First-principles data

According to r2SCAN, WMoS$_4$ (space group #187) ([1$\bar{1}$00]–[0001] shear strain: +5.4%) (remark: doubtful) has an electron effective mass m* of 0.55 m_e.
According to r2SCAN+D3(BJ), GaAlBN$_3$ (space group #8) has an electron effective mass m* of 0.62 m_e.
At the PBEsol level, Li$_5$F$_3$Cl$_2$ (space group #166) (under 3 GPa) shows a V/N of 10.7 Å3/atom.
At the SevenNet-l3i5+D3(BJ) (machine-learned potential) level, Cu$_2$AlGaO$_4$ (space group #164) shows a bulk modulus of 170 GPa.
At the PBEsol level, YbGeP$_2$ (space group #156) (under 1 GPa) (remark: doubtful) shows a DOS within ~0.2 eV of E$_F$ of 0.332 states/eV per atom and an average v$_F$ of 3.132 10⁵ m/s.
At the SevenNet-l3i5 (machine-learned potential) level, In3Ga2AlN6 (space group Cm) (at 8 GPa) shows a V/N of 13.0 Å3/atom.
At the PBE level, Ru3IrO8 (space group P2/m) (+4.5% shear strain between [100] and [001]) shows a DOS within ~0.4 eV of E$_F$ of 0.608 states/eV per atom, an E$_{strain}$ of 14.50 meV per atom and a tangential stress of 9.633 GPa.
According to PBEsol, HgF2 (space group Fm-3m) has a V/N of 14.2 Å3/atom. In the lab, it shows a volume of 14.17 Å³/atom (diffraction).